DFT results

| Compound | Space group | System | experimental value | Functional | Volume [Å³ per atom] |
|---|---|---|---|---|---|
| AuK | #225 | - | - | LC-ωPBE | 38 |
| S2Se4Sn2Zr | #156 | +1.2% uniaxial strain along [0001] | - | r2SCAN+D3(BJ) | 25 |
| γ-FeSi2 | - | -1% biaxial strain in the (111) plane | unstrained FeSi2 (P4/mmm): volume = 12.88 Å³/atom (diffraction) | HSE06 | 13 |
| AlAs7In6 | #119 | - | - | PET-MAD-S 1.6 (machine-learned potential) | 28 |
| PtMn | P4/mmm | -1.6% uniaxial strain along [001] | unstrained PtMn (P4/mmm): volume = 14.66 Å³/atom (diffraction) | PBEsol | 14 |
| Al7Ir | #47 | - | - | HSE12s | 15 |
| arsenopyrite (AsFeS) | - | at 4.5 GPa | AsFeS (P21/c) at ambient pressure: volume = 14.62 Å³/atom (diffraction) | PET-OMAD-S (machine-learned potential) | 14 |
| Cd3S4Zn | #215 | at 6 GPa | - | Stillinger-Weber (force field) | 22 |